Calculated properties

Compound & Symmetry & System & Method & Remark & Theoretical band gap [eV] & measured \\
\hline
Pt$_5$Zn(110) surface & P4/mmm, No. 123 & 9.7 Å thick film & HSE06 & - & 0.0 & - \\
Y$_2$CoSi$_2$(010) surface & C2/m, No. 12 & 4.1 Å thick film & HSE12 & - & 0.0 & - \\
Be$_2$Ge$_2$PSb$_3$ & C2, No. 5 & - & r2SCAN & - & 0.3 & - \\
silver zinc phosphate (AgZnPO$_4$) & I$\bar{4}$, No. 82 & (100) surface plane, 5.1 Å thick film & HSE06 & - & 3.9 & - \\
TiAl3-type VPd$_3$(100) surface & - & 7.6 Å thick film & PBEsol+DMFT & not the ground state & 0.0 & - \\
InTe & I4/mcm & (101) surface, 8.1 Å film & HSE06 & - & 0.6 & bulk InTe (tetragonal TlSe-type, I4/mcm): band gap = 0.4 eV (77 K, scanning tunnelling spectroscopy) \\
CaTaIr & P4/nmm & (100) surface, 11.1 Å film & BEEF-vdW & - & 0.0 & - \\
Rb$_2$KAs & P6$_3$/mmc, No. 194 & - & PBEsol & - & 0.0 & - \\
InAl$_3$P$_2$Sb$_2$(11$\bar{2}$0) surface & P3m1, No. 156 & 6.3 Å thick film & r2SCAN & - & 0.9 & - \\
Zn2Hg2TeSe3 & Cm & - & HISS & - & 0.3 & - \\
lutetium orthoniobate (LuNbO$_4$) & I4$_1$/amd, No. 141 & - & HSE06 & - & 5.8 & - \\
PdAuIn$_2$ & - & (110)-oriented film, with a thickness of about 12 Å & HSE06 & - & 0.0 & - \\
CsBiN & C2/m, No. 12 & - & HSE06 & - & 0.0 & - \\
ScHfIrPd(110) surface & F$\bar{4}$3m, No. 216 & 4.6 Å thick film & HSE06 & - & 0.0 & - \\
Sc$_2$NbZn(110) surface & P4/mmm, No. 123 & 8.7 Å thick film & HSE06 & - & 0.0 & - \\
ScAgW$_2$O$_8$ & I$\bar{4}$m2, No. 119 & - & HSE06 & - & 3.1 & - \\
CsRbZn$_2$P$_2$(11$\bar{2}$0) surface & P$\bar{3}$m1, No. 164 & 4.1 Å thick film & HLE16 & - & 1.8 & - \\
Ni$_4$Au$_2$Sn$_7$ & - & (001)-oriented film, around 8 Å in thickness, indices relative to the ordered structure's axes & HSE06 & - & 0.0 & - \\
CaAgGe2 & P21/m & (010) surface, 8.5 Å film & HSE06 & - & 0.0 & - \\
zinc telluride (ZnTe) & P$\bar{1}$, No. 2 & - & r2SCAN & - & 1.6 & ZnTe (phase not stated): band gap = 2.37 eV (80 K, direct) \\
TaTiSi & P4/mbm, No. 127 & - & AM05 & - & 0.0 & - \\
ZrCu$_2$Zn(110) surface & Fm$\bar{3}$m, No. 225 & 6.5 Å thick film & HSE12s & - & 0.0 & - \\
Sr8N4O & F-43m & (001) surface, 5.4 Å film & HSE06 & - & 0.0 & - \\
In5N3P2 & R3m & (11-20) surface, 3.7 Å film & HSE06 & - & 2.2 & - \\
ScNb$_2$B$_4$(010) surface & Immm, No. 71 & 8.4 Å thick film & HSE06 & - & 0.0 & - \\
Hf$_2$NiGeSi(010) surface & C2/m, No. 12 & 3.9 Å thick film & HSE06 & - & 0.0 & - \\
TiAuAl & I4mm, No. 107 & - & r2SCAN & - & 0.0 & - \\
Mg5Y & - & (101) film, about 13 Å thick ({301} on the underlying tetragonal axes), with Cd for the outermost Mg & HSE06 & - & 0.0 & - \\
PtNb$_2$S$_4$Se$_2$ & C2/m, No. 12 & - & PBEsol & - & 0.0 & - \\
Ta$_2$W$_5$(0001) surface & R$\bar{3}$m, No. 166 & 12.9 Å thick film & LDA & - & 0.0 & - \\
RuPdGa$_2$(110) surface & P4/mmm, No. 123 & 10.8 Å thick film & WC & - & 0.0 & - \\
PbO2 & I4/m & (110) surface, 15.9 Å film & PBEsol & - & 0.7 & bulk PbO2 (β, P42/mnm): optical gap = 1.7 eV \\